Computed values

Q: What does DFT (LDA) give for kesterite-type SnZnCu₂S₄ ([100], [001] shear strain component = +2.25%)?
A: The E(ε) − E(0) is 1.454 meV per atom and the shearing stress is 1.103 GPa.

Task: estimate the DFT-PBE result for PtCo₂TiSi₄ [Pm] (under uniaxial strain of -1% in the [100] direction).
Answer: mean density of states in a window of roughly ±0.2 eV centred on EF 0.580 states/eV per atom, E(ε) − E(0) 0.417 meV per atom and uniaxial normal stress (compression negative) -0.937 GPa

Task: estimate the Tersoff (force field) result for GeSi₂ [Imm2] (remark: without LO-TO splitting).
Answer: highest Γ-point phonon frequency 514 cm^-1

Q: What does GLLB-SC give for elpasolite Cs2KInF6 [Fm-3m]?
A: The computed minimum direct band gap is 10.02 eV.

Task: estimate the DFT (LDA) result for ZnCd₃Te₂Se₂ [Cmm2] (under uniaxial strain of -0.75% in the [010] direction).
Answer: computed minimum direct band gap 0.466 eV

Q: What does PET-OMAD-S (machine-learned potential) give for In₂Au [R3m] (uniaxial [0001] strain of +1.5%, laterally clamped)?
A: The E(ε) − E(0) is 1.652 meV per atom and the uniaxial normal stress (compression negative) is 1.543 GPa.

Q: What does rev-vdW-DF2 give for Mg2PbGeO4 [Cm]?
A: The ρ_calc is 6.320 g cm⁻³, the mean nearest-neighbor separation is 2.019 angstrom, the lattice parameter a is 4.555 angstrom, the length of lattice vector b is 4.444 angstrom, the c-axis lattice parameter is 10.20 angstrom and the cell angle beta (conventional cell) is 92.56 deg.

Task: estimate the DFT-PBE result for Ge₃Si₃N₈ [C2] (remark: doubtful: it includes the strain energy of another functional's geometry).
Answer: formation energy -0.45 eV atom⁻¹

Task: estimate the DFT-PBEsol result for PdCo₃B₂ [Fmm2] (spin-unpolarized).
Answer: average volume per atom 9.1 Å³/atom

Q: What does DFT-PBEsol give for HfWV₂N₄ [P3m1]?
A: The ρ_calc is 11.22 g cm⁻³, the mean nearest-neighbor separation is 2.112 angstrom, the lattice parameter a is 2.838 angstrom, the c-axis lattice parameter is 22.07 angstrom and the mean bond length between the V site and its 6 nearest neighbours is 2.090 angstrom.

Task: estimate the rev-vdW-DF2 result for HfSi4CGe4 [R3m].
Answer: mean density of states in a window of roughly ±0.2 eV centred on EF 0.445 states/eV per atom

Q: What does PBE+U give for tetragonal TiBaO₃ [P4mm]?
A: The energy per atom referenced to the R3m structure is 0.61 meV per atom.

Q: What does MACE-MPA-0 (machine-learned potential) give for Hg₂Ag₂Cl₃Br [Pmm2] (remark: doubtful: it relaxed to a cell whose proportions differ from the given one's by over 8%)?
A: The average volume per atom is 29.5 Å³/atom.

Q: What does PET-OMAD-S (machine-learned potential) give for Ga₃Y [Pm-3m] (remark: without LO-TO splitting)?
A: The highest Γ-point phonon frequency is 203 cm^-1.

Task: estimate the DFT-PBEsol result for AlGaInP₃ [P3m1].
Answer: computed minimum direct band gap 1.057 eV

Task: estimate the RPBE result for MgZnO2 [P3m1].
Answer: computed bandgap energy 1.91 eV
Measurements on MgZnO2 (alloy, P63mc) find a band gap of 4.5 eV (film).

Q: What does WC give for PdPtRb₄C₄ [P-3m1]?
A: The electron band mass is 0.35 mₑ.

Task: estimate the PBE+rVV10L result for PbS₂O₅ [P2₁/c] (same cell size and shape as PbSe₂O₅).
Answer: computed bandgap energy 3.65 eV

Q: What does DFT-PBE give for GaAl3O6 [R3] (-3% uniaxial strain along [0001])?
A: The computed minimum direct band gap is 4.522 eV.
When GaAl3O6 (alloy, R-3c) is measured, the band gap is 7.88 eV (film, XPS energy-loss onset).

Task: estimate the PBE+D3(BJ) result for WSe₃ [P4/mbm] (+1.5% biaxial strain parallel to (001)).
Answer: E(ε) − E(0) 0.761 meV per atom and mean biaxial stress (tension positive) 0.266 GPa

Task: estimate the HSE06@PBE result for Al₂ZnSe₄ [I-4] (under uniaxial strain of -2% in the [001] direction).
Answer: computed bandgap energy 3.00 eV
In the lab, unstrained Al2ZnSe4 (I-4) shows a band gap of 3.5 eV (single crystal, 298 K).

Task: estimate the DFT (r2SCAN) result for a sheet of HfZrSe4 (+3% uniaxial strain along a shortest lattice vector).
Answer: ionization potential 5.98 eV

Task: estimate the MACE-MPA-0 (machine-learned potential) result for VNbC [P3m1].
Answer: Hill-averaged shear modulus GH 68.26 GPa, VRH Young's modulus 186.2 GPa, elastic tensor component C11 375.2 GPa, elastic tensor component C12 154.3 GPa, elastic tensor component C13 158.0 GPa and elastic tensor component C33 362.7 GPa

Task: estimate the DFT-PBEsol result for MgCd3S2Se2 [Amm2] (-1.2% biaxial strain in the (010) plane).
Answer: average volume per atom 25.4 Å³/atom

Task: estimate the r2SCAN+SOC result for CrWGe₂Si₂ [Amm2] ((001) plane strained biaxially by +3%, remaining dimensions unchanged) (remark: doubtful).
Answer: mean density of states in a window of roughly ±0.2 eV centred on EF 0.113 states/eV per atom

Q: What does DFT-PBEsol give for CaF2-type CoSi₂ ((001) plane strained biaxially by -3%, remaining dimensions unchanged)?
A: The lowest q = 0 optical phonon frequency ν_opt (minus sign if imaginary) is 361.8 cm^-1.

Q: What does PBE0@PBE give for AlGaIn₂Se₆ [Cm]?
A: The computed minimum direct band gap is 2.126 eV.

Task: estimate the DFT-PBE result for Zn₂MgSe₃ [Pmm2].
Answer: ρ_calc 4.399 g cm⁻³, mean nearest-neighbor separation 2.502 angstrom, lattice parameter a 4.111 angstrom, length of lattice vector b 12.35 angstrom, c-axis lattice parameter 5.826 angstrom and mean bond length between the Se site and its 4 nearest neighbours 2.522 angstrom

Q: What does DFT (LDA) give for WC-type NbN?
A: The formation energy is -1.53 eV atom⁻¹.
As measured, NbN (phase not stated) has a formation enthalpy of -59 kcal/mol (298 K).

Task: estimate the PBE+D3(BJ) result for Ti₃HfN₄Cl₄ [Cmm2].
Answer: lattice parameter a 6.618 angstrom, length of lattice vector b 7.957 angstrom, c-axis lattice parameter 7.830 angstrom, ρ_calc 4.188 g cm⁻³ and mean nearest-neighbor separation 2.158 angstrom

Q: What does DFT (r2SCAN) give for fluorite TiO₂ [Fm-3m] (remark: doubtful: it includes the strain energy of another functional's geometry)?
A: The energy per atom referenced to the P6422 structure is 125.6 meV per atom.

Task: estimate the DFT-PBEsol result for Ni3Au [Imm2] (+1% biaxial strain in the (010) plane).
Answer: distance from Au to its farthest first-shell neighbor 2.694 angstrom and perpendicular strain ε⊥ along the (010) normal -0.821 %